Calculated properties

| Compound | Space group | System | Theory | Remark | Result | lab value |
|---|---|---|---|---|---|---|
| Ir3Pd | Pm-3m, cubic | - | PET-OMat-S (machine-learned potential) | - | formation enthalpy 0.17 eV/atom | - |
| beta-MnO2 | P42/mnm | neutral O interstitial, 24-atom cell | PBEsol | - | max. displacement of host atoms 0.349 Å | - |
| YLuO3 | R32, rhombohedral | neutral O-site vacancy (V_O) (site 2 of 2), 30-site supercell, all Δμ = 0 relative to the elemental phases | MACE-MPA-0 (machine-learned potential) | - | E_form 6.51 eV | - |
| Mo3Te5Se | - | sheet | SCAN | doubtful: it includes the strain energy of another functional's geometry | alloy formation energy referenced to the corresponding MoTe2 and MoSe2 sheets 6.614 meV/atom | - |
| Mg2Hg(100) surface | Pnma, orthorhombic | 9.2 Å thick film | PBEsol | - | surface energy σ 0.76 J m⁻² | - |
| BaPtSi | - | (001) film, ~10 Å thick, indexed on the ordered crystal's axes | PBE | - | D(E) averaged from about 0.2 eV below to about 0.2 eV above E_F 0.533 states/eV per atom | - |
| Mn3Pd3SiGe2 | P-62m, hexagonal | - | PBE | doubtful: it includes the strain energy of another functional's geometry | formation enthalpy -0.29 eV/atom | - |
| K2NiAs2 | Cmcm, orthorhombic | - | PET-OMat-S+D3(BJ) (machine-learned potential) | - | cell volume per atom 25.0 Å^3/atom | volume = 26.32 Å³/atom (diffraction) |
| tungsten(IV) selenide | P63/mmc, hexagonal | neutral W-site vacancy (V_W), biaxially strained by -3% in the (0001) plane, cell of 24 atoms | PBE+D3(BJ) | - | calculated widest DOS gap near the Fermi level E_F 0.238 eV; calculated HOMO-LUMO energy gap ΔE_HL 0.000 eV | undoped WSe2 (P63/mmc): band gap = 1.23 eV |
| ordered Ga0.625Al0.375Se | P3m1, trigonal | Cd incorporated on the Al sublattice (Cd_Al) (site 2 of 3), 1 of 12 replaced | r²SCAN+D3(BJ) | - | ΔE_sub 1.31 eV | - |
| Ge2PbC3 | P3m1, trigonal | B incorporated on the Ge sublattice (B_Ge) (site 2 of 2), 1 of 8 replaced | PBEsol | - | D(E) averaged from about 0.4 eV below to about 0.4 eV above E_F 0.112 states/eV per atom | - |
| ZrWC2(11-20) surface | P-6m2, hexagonal | 4.6 Å thick film | PBE | doubtful: it includes the strain energy of another functional's geometry | surface energy σ 2.50 J m⁻² | - |